At the DFT-PBEsol level, CaLaIn4 (space group Imm2) (-1% uniaxial strain along [100]) (remark: without LO-TO splitting) shows a top optical phonon of 164 cm-1.
According to PET-MAD-S 1.6 (machine-learned potential), Zr6Ti4ZnAg (space group I4/mmm) (remark: without LO-TO splitting) has a top optical phonon of 208 cm-1.
According to DFT (r2SCAN), Au2CrO2 (space group P-3m1) (+1% biaxial strain in the (0001) plane) (remark: without LO-TO splitting) has a top optical phonon of 571 cm-1.
According to rVV10, 1T-PdS2 (space group P-3m1) (on the lattice of PdSe2) (remark: without LO-TO splitting) has a top optical phonon of 279 cm-1. In the lab, PdS2 (Pbca) shows a highest zone-centre phonon of 482 cm⁻¹ (film, 10 nm, polarized Raman).
According to Stillinger-Weber (force field), CdTe$_{3}$Zn$_{2}$ (space group P31m, no. 157) (remark: without LO-TO splitting) has a top optical phonon of 271 cm-1.
At the vdW-DF-C09 level, rock-salt CdS (space group Fm-3m) (+4.5% uniaxial strain along [001], other dimensions held) (remark: without LO-TO splitting) shows a top optical phonon of 162 cm-1. Measurements on CdS (F-43m) find a highest zone-centre phonon of 246 cm⁻¹ (film, 4.1 nm, 100 K, in situ resonant Raman).
According to hybrid DFT (HSE06), Cu$_{5}$Ga (space group Cmmm, no. 65) ((001) in-plane biaxial strain of +2%) (remark: without LO-TO splitting) has a top optical phonon of 224 cm-1.
At the DFT-PBEsol level, As$_{5}$GaSc$_{4}$ (space group Imm2, no. 44) (constrained to the In$_{4}$GaAs$_{5}$ lattice) (remark: without LO-TO splitting) shows a top optical phonon of 276 cm-1.
According to PET-OMat-S (machine-learned potential), BeCu$_{2}$SnTe$_{4}$ (space group I$\bar{4}$, no. 82) (remark: without LO-TO splitting) has a top optical phonon of 418 cm-1.
At the DFT-PBEsol level, Ga$_{4}$InP$_{3}$Sb$_{2}$ (space group R3m, no. 160) (constrained to the InGa$_{4}$As$_{3}$Sb$_{2}$ lattice) (remark: without LO-TO splitting) shows a top optical phonon of 329 cm-1.
According to DFT-PBEsol, Ag2AsS3 (space group Imm2) (-3% biaxial strain in the (100) plane) (remark: without LO-TO splitting) has a top optical phonon of 376 cm-1.
According to PET-OMat-S (machine-learned potential), epsilon-Mn$_{4}$N (remark: without LO-TO splitting) has a top optical phonon of 612 cm-1.